trigonal SrPb₂Te₃ (strontium lead telluride) (P-3m1, #164), (11-20) facet, d_slab = 9.2 Å | HSE06 hybrid DFT | calculated Eg (direct): 2.221 eV
tetragonal Sc₂GeTe₄ (I-4m2, #119) | HSEsol | calculated Eg (direct): 0.829 eV
monoclinic ScAgF₄ (scandium silver fluoride) (P2₁/c, #14), (010) facet, d_slab = 7.8 Å | HSE06 hybrid DFT | calculated Eg (direct): 4.434 eV
KHSe3 (P-1), (001) surface, 12.6 Å film | HSEsol | calculated Eg (direct): 1.943 eV
trigonal HfW₂O₈ (hafnium tungsten oxide) (P-3m1, #164) | HISS | calculated Eg (direct): 6.142 eV
monoclinic In₃Ga₂As₄Sb (Cm, #8), (010) facet, d_slab = 6.4 Å | HSE06 hybrid DFT | calculated Eg (direct): 1.266 eV
trigonal ScTlGeBr₆ (P312, #149), (11-20) facet, d_slab = 3.5 Å | HSE06 hybrid DFT | calculated Eg (direct): 3.629 eV
NaSrAs (F-43m), (110) surface, 15.1 Å film | HSE06 hybrid DFT | calculated Eg (direct): 1.661 eV
monoclinic BeZn₃SeTe₃ (Cm, #8), (010) facet, d_slab = 8.3 Å | PBEsol+D3(BJ) | calculated Eg (direct): 2.043 eV
monoclinic HgPtCl₆ (mercury platinum chloride) (C2/m, #12), nanosheet, 2-layer | HSE06+D3 | calculated Eg (direct): 2.540 eV
rhombohedral Sr₂AgO₂Br (R-3m, #166) | WC | calculated Eg (direct): 3.156 eV
tetragonal Cu₂CdSiS₄ (I-42m, #121), (100) facet, d_slab = 5.4 Å | HSE06 hybrid DFT | calculated Eg (direct): 1.970 eV; vs experimental value: bulk Cu2CdSiS4 (Pmn21): band gap = 2.52 eV (powder, UV/Vis/NIR diffuse reflectance)